{"formula": "MnP-type nickel monogermanide (100) surface", "case": "thickness t = 5.3 Å", "xc": "GGA-PBEsol", "average nearest-neighbour interatomic distance [Å]": 2.327, "slab thickness between the outermost nuclei [Å]": 4.688, "smallest interatomic separation [Å]": 2.293}
{"formula": "Ga₄Te₃S", "sg": "Cm", "xc": "r2SCAN+D3(BJ)", "heat of formation [eV per atom]": -0.48}
{"formula": "corundum-type gallium sesquioxide (0001) surface", "case": "thickness t = 9.0 Å", "xc": "optB86b-vdW", "remark": "doubtful: it includes the strain energy of another functional's geometry", "specific surface energy [J/m²]": 1.35}
{"formula": "GaIn₂H₉", "sg": "P3̄m1", "xc": "GGA-PBE", "remark": "doubtful", "average nearest-neighbour interatomic distance [Å]": 1.836}
{"formula": "MnFeCl4", "sg": "C2/m", "case": "sheet, 1 layer", "xc": "rev-vdW-DF2", "WF [eV]": 5.77}
{"formula": "In₂PBi", "sg": "R3m", "xc": "GGA-PBEsol", "electronic density of states near the Fermi level (within about 0.2 eV) [states/eV per atom]": 0.155, "mean Fermi speed [10⁵ m/s]": 3.881}
{"formula": "NaCl-type sodium bromide (110) surface", "case": "thickness t = 8.5 Å", "xc": "GGA-PBE", "CBM depth below vacuum [eV]": 2.42, "measured": "NaBr (Fm-3m): electron affinity = 0.4 eV (experimental parameter quoted from the review by Poole et al.)"}
{"formula": "YNi₂Si₂ (100) surface", "sg": "I4/mmm", "case": "thickness t = 7.9 Å", "xc": "DFT-LDA", "specific surface energy [J/m²]": 2.19}
{"formula": "B20 PtAl", "sg": "P213", "case": "neutral Al-on-Pt antisite, 32-atom cell", "xc": "GGA-PBEsol", "electronic density of states near the Fermi level (within about 0.4 eV) [states/eV per atom]": 0.175}
{"formula": "AlGaAsN", "sg": "Pmm2", "xc": "GGA-PBE", "electronic density of states near the Fermi level (within about 0.4 eV) [states/eV per atom]": 0.142}
{"formula": "HfO2", "sg": "P42/nmc", "case": "(100) surface, 7.2 Å film", "xc": "r²SCAN", "CBM depth below vacuum [eV]": 1.89, "measured": "HfO2 (phase not stated): electron affinity = 2.7 eV"}
{"formula": "MgTe₃ (100) surface", "sg": "P4̄2₁m", "case": "thickness t = 15.5 Å", "xc": "HSE", "remark": "doubtful: the cells may differ in a second way, such as a distortion that only some of them made, so their differences needn't come from the stated change", "theoretical minimum direct band gap [eV]": 0.642}
{"formula": "Al₂PAs (112̄0) surface", "sg": "P3m1", "case": "thickness t = 3.9 Å", "xc": "PBE+D4", "CBM depth below vacuum [eV]": 3.78}
{"formula": "Ba₃Ac", "sg": "P6₃/mmc", "case": "neutral Ac monovacancy, simulation box of 24 atoms", "xc": "r2SCAN+D3(BJ)", "electronic density of states near the Fermi level (within about 0.4 eV) [states/eV per atom]": 1.665}
{"formula": "TaVN₂", "sg": "P6̄m2", "case": "neutral Ta monovacancy, simulation box of 36 atoms", "xc": "revTPSS", "remark": "doubtful: the average over energy may be far from the value at the Fermi level itself, and can even change the other way", "electronic density of states near the Fermi level (within about 0.4 eV) [states/eV per atom]": 0.244}
{"formula": "TlInP₂S₇", "sg": "C2", "case": "Ge at the P position, doped with 25% germanium", "xc": "GGA-PBEsol", "total spin magnetic moment of the cell [Bohr magnetons]": 1, "maximum local spin moment [Bohr magnetons]": 0.249}
{"formula": "Sb2Ge3O9", "case": "Al substituting for Ge in a sheet, 1 in 6", "xc": "r²SCAN", "VBM depth below vacuum [eV]": 6.54}
{"formula": "Zr₃CN₂", "sg": "P1̄", "case": "neutral interstitial N, simulation box of 24 atoms", "xc": "r²SCAN", "electronic density of states near the Fermi level (within about 0.4 eV) [states/eV per atom]": 0.258}
{"formula": "MnZnTe₂ (001) surface", "sg": "Pnnm", "case": "thickness t = 4.2 Å", "xc": "GGA-PBE", "remark": "doubtful: it includes the strain energy of another functional's geometry", "specific surface energy [J/m²]": -0.13}
{"formula": "PbBrI", "sg": "R3m", "case": "2D sheet, 1 layer thick", "xc": "vdW-DF-cx", "theoretical minimum direct band gap [eV]": 3.039}
{"formula": "HfSi₅C₄Ge₂", "sg": "Pmm2", "xc": "GGA-PBE", "electronic density of states near the Fermi level (within about 0.4 eV) [states/eV per atom]": 0.183}
{"formula": "BeZn2S2Se", "sg": "P3m1", "case": "(11-20) surface, 3.7 Å film", "xc": "HSE06@PBE", "VBM depth below vacuum [eV]": 7.00}
{"formula": "HfZr3O8", "sg": "Pmm2", "xc": "GGA-PBE", "unit-cell edge length a [Å]": 3.617, "length of lattice vector b [Å]": 7.232, "unit-cell parameter c [Å]": 5.272}
{"formula": "InGa₃N₄", "sg": "P4̄3m", "xc": "GGA-PBE", "unit-cell edge length a [Å]": 4.675}
{"formula": "B-ditantalum pentoxide (001) surface", "case": "thickness t = 8.0 Å", "xc": "GGA-PBEsol", "theoretical minimum direct band gap [eV]": 3.022, "measured": "bulk Ta2O5 (Amm2): band gap = 4.0 eV (powder, diffuse reflectance)"}
{"formula": "ZnCd₃O₄", "sg": "P4̄3m", "xc": "GGA-PBE", "B_0 [GPa]": 100}
{"formula": "Zr2CSn MAX phase", "sg": "P63/mmc", "xc": "PET-OMAD-S (machine-learned potential)", "cell volume per atom [Å³ per atom]": 17.6}
{"formula": "WMoTe₄", "sg": "Cm", "case": "2D sheet, 3-layer stack", "xc": "BLYP", "remark": "doubtful", "CBM depth below vacuum [eV]": 3.56}
{"formula": "SnGeSiN₄", "sg": "Cm", "case": "neutral antisite Ge on the Sn sublattice, 28-atom host supercell, chemical potentials taken from the elemental phases", "xc": "GGA-PBE", "ΔE_f [eV]": -0.90}
{"formula": "BaTiGe", "sg": "P4/nmm", "case": "In at the Ge position, 12.5% In-doped, under -1.6% (001) epitaxial strain", "xc": "GGA-PBE", "unit-cell edge length a [Å]": 4.244, "unit-cell parameter c [Å]": 10.55, "average distance from the impurity site to the 4 nearest atoms [Å]": 2.869, "change in average atomic volume [%]": 0.149}
{"formula": "FeTi₂S₄", "sg": "C2/m", "xc": "vdW-DF-C09", "electronic density of states near the Fermi level (within about 0.2 eV) [states/eV per atom]": 0.544}
{"formula": "InTe (indium(II) telluride)", "sg": "P6₃/mmc", "case": "2D sheet, 1 layer thick", "xc": "GGA-PBEsol", "theoretical bandgap [eV]": 1.57, "measured": "InTe (P63/mmc): band gap = 2.1 eV (film, 1 layer, scanning tunnelling spectroscopy)"}